Experimentally, InSe (P-6m2) has an optical gap of 1.9 eV (film, 2 layers, 300 K, photoluminescence). At the SCAN level, a two-dimensional crystal of ε-InSe (layer count 2) shows a calculated smallest direct gap of 1.412 eV.

At the DFT-HSE06 level, the (101) facet of KTlCl$_{4}$ [I4$_{1}$/a, tetragonal] (film thickness 12.6 Å) shows a calculated smallest direct gap of 4.031 eV.

At the DFT-PBEsol level, a (010) film of BiSb3Te6 (about 8 Å thick (on the ordered crystal's own axes)) (remark: doubtful) shows a calculated smallest direct gap of 0.618 eV.

According to DFT-HSE06, LiInF$_{3}$ [P$\bar{1}$, triclinic] has a calculated smallest direct gap of 4.910 eV and a hole mass (harmonic mean over directions) of 1.465 m_e.